At the HSE06@PBE level, the (001) surface of Mg2ZnO3 [Immm] (18.1 Å film) shows a calculated band-gap energy of 3.11 eV.

At the DFT-HSE06 level, the (11-20) surface plane of Si2GeSn [R3m, no. 160] (8.3 Å film, hydrogen-capped) shows a calculated band-gap energy of 1.81 eV.

At the optB88-vdW level, Pt2Ge3 [Pnma, no. 62] shows a calculated band-gap energy of 0.00 eV.

According to rev-vdW-DF2, a sheet of FeCl3 [P312] (2 layers) has a calculated band-gap energy of 0.23 eV.

According to DFT-PBE, the (11-20) surface of WMoN2 [P3m1] (8.8 Å film) has a calculated band-gap energy of 0.00 eV.

At the RPBE level, HfTiO4 [Pc] shows a calculated band-gap energy of 2.81 eV. In experiments on HfTiO4 (orthorhombic, Pbcn), the optical gap is 3.42 eV (nanostructure, nanocrystalline sputtered film, allowed indirect transition, optical transmission).

At the DFT-PBEsol level, the (100) surface plane of orthorhombic cobalt monophosphide (12.5 Å film) shows a calculated band-gap energy of 0.00 eV.

According to PBEsol+D3(BJ), epsilon-indium monoselenide [P-6m2, no. 187] has a calculated band-gap energy of 0.20 eV. Experiment gives it a band gap of 1.31 eV (4 K, near-band-edge photoluminescence peak).